Computed values

rhombohedral Be16 C9 U1 [No. 166] was studied in r2SCAN (remark: the magnetic order is undecided), where its largest atomic moment equals 0.07 μB, its magnetisation equals 0.01 T, its size of the spin polarisation at Fermi level equals 33 % and its lead of parallel spins over the best other order equals 1 meV per magnetic atom.
Within r2SCAN, PbCr2Se4 [P2/m] is found to have a largest atomic moment of 2.99 μB, a magnetisation of 0.41 T, a size of the spin polarisation at Fermi level of 80 % and a lead of parallel spins over the best other order of 6 meV per magnetic atom.
cubic Ca1 N4 Sc3 [No. 221] was studied in r2SCAN (remark: the magnetic order is undecided), where its largest atomic moment equals 0.14 μB, its magnetisation equals 0.06 T, its size of the spin polarisation at Fermi level equals 27 % and its lead of parallel spins over the best other order equals 0.1 meV per magnetic atom.
Within r2SCAN, tetragonal Hf1 Hg1 [No. 123] is found to have a largest atomic moment of 0.41 μB, a magnetisation of 0.18 T, a size of the spin polarisation at Fermi level of 22 % and a lead of parallel spins over the best other order of 6 meV per magnetic atom.
Within r2SCAN+rVV10, tetragonal Ta6 Ti1 W1 [No. 123] is found to have a largest atomic moment of 0.62 μB, a magnetisation of 0.00 T, a size of the spin polarisation at Fermi level of 0.0 % and a lead of parallel spins over the best other order of -7 meV per magnetic atom.
Within r2SCAN, cubic Ge1 N1 Sr3 [No. 221] is found to have a largest atomic moment of 0.31 μB, a magnetisation of 0.04 T, a size of the spin polarisation at Fermi level of 50 % and a lead of parallel spins over the best other order of 8 meV per magnetic atom.
hexagonal Br3 Nb1 [No. 193] was studied in r2SCAN+rVV10, where its largest atomic moment equals 1.00 μB and its magnetisation equals 0.00 T.
Within r2SCAN, Ca2RhH5 [P4/mmm] is found to have a largest atomic moment of 0.05 μB, a magnetisation of 0.08 T and a size of the spin polarisation at Fermi level of 23 %.
monoclinic Be1 Cu1 F4 [No. 14] was studied in r2SCAN+rVV10 (remark: the magnetic order is undecided), where its largest atomic moment equals 0.79 μB, its magnetisation equals 0.00 T and its lead of parallel spins over the best other order equals -0.6 meV per magnetic atom.
Within r2SCAN, tetragonal Au3 Fe1 [No. 123] is found to have a largest atomic moment of 3.26 μB, a magnetisation of 0.00 T, a size of the spin polarisation at Fermi level of 0.0 % and a lead of parallel spins over the best other order of -67 meV per magnetic atom. Experiment gives Au3 Fe1 (alloy, Fm-3m) an ordered moment of 3 μB (for Fe, SQUID magnetometry) and a saturation moment per atom of 0.725 μB.
Within r2SCAN, orthorhombic Mg1 Mn1 S1 Se1 [No. 25] is found to have a largest atomic moment of 4.19 μB, a magnetisation of 0.00 T and a lead of parallel spins over the best other order of -90 meV per magnetic atom.
trigonal Ce2 N3 Sr1 [No. 164] was studied in r2SCAN (remark: the magnetic order is undecided), where its largest atomic moment equals 0.43 μB, its magnetisation equals 0.11 T, its size of the spin polarisation at Fermi level equals 91 % and its lead of parallel spins over the best other order equals -0.1 meV per magnetic atom.
cubic Ca2 H6 Li1 Rh1 [No. 225] was studied in r2SCAN, where its largest atomic moment equals 0.34 μB, its magnetisation equals 0.00 T, its size of the spin polarisation at Fermi level equals 0.0 % and its lead of parallel spins over the best other order equals -13.8 meV per magnetic atom.
Within PBE, monoclinic Re1 Se6 Ta2 [No. 8] is found to have a largest atomic moment of 0.24 μB, a magnetisation of 0.00 T, a size of the spin polarisation at Fermi level of 0.0 % and a lead of parallel spins over the best other order of -4 meV per magnetic atom.
cubic C1 Ce3 Sn1 [No. 221] was studied in r2SCAN+rVV10, where its largest atomic moment equals 0.71 μB, its magnetisation equals 0.25 T, its size of the spin polarisation at Fermi level equals 31 % and its lead of parallel spins over the best other order equals 20 meV per magnetic atom.
tetragonal As1 K1 Mn1 [No. 129] was studied in r2SCAN+rVV10, where its largest atomic moment equals 4.06 μB, its magnetisation equals 0.00 T and its lead of parallel spins over the best other order equals -386 meV per magnetic atom. Experiment gives it an ordered moment of 4.03 μB (powder, for Mn, 14 K, neutron diffraction).